{"formula": "orthorhombic Bi2PtCs2", "sg": "Cmcm", "xc": "PET-OMat-S (machine-learned potential)", "incompressibility [GPa]": 14}
{"formula": "tetragonal SnGaLiSe4", "sg": "I-4", "xc": "evGW0@PBEsol", "calculated band gap [eV]": 2.7}
{"formula": "hexagonal Al4SiC4", "case": "at 4.5 GPa", "xc": "PBEsol+D3(BJ)", "calculated lowest direct band-gap energy E_dir [eV]": 1.721, "experiment": "Al4SiC4 (hexagonal wurtzite-type Al4SiC4, P63mc) at ambient pressure: smallest direct gap = 3.2 eV (phase modulated spectroscopic ellipsometry)"}
{"formula": "SnS2", "case": "sheet, +2% biaxial strain in its plane", "xc": "r2SCAN", "strain energy per atom [meV per atom]": 8.904, "mean in-plane stress (σ_xx + σ_yy)/2 (negative in compression) [N/m]": 1.805}
{"formula": "NbWCu2Al4", "sg": "C222", "case": "C222 order", "xc": "PBEsol", "cell volume per atom [Å3/atom]": 14}
{"formula": "hexagonal CuTa6P2", "sg": "P-62m", "xc": "r2SCAN", "formation energy from the elements [eV/atom]": -0.4}
{"formula": "monoclinic ordered Mg0.2Cd0.8S0.6Te0.1Se0.3", "sg": "Pm", "case": "at 4 GPa", "xc": "HSEsol", "calculated lowest direct band-gap energy E_dir [eV]": 1.714}
{"formula": "monoclinic C6Cl2N2S4", "sg": "P2_1/c", "case": "+1.2% biaxial strain in the (001) plane", "xc": "HSE06+D3", "calculated lowest direct band-gap energy E_dir [eV]": 1.588, "directionally averaged hole effective mass (harmonic mean) [mₑ]": 4.181}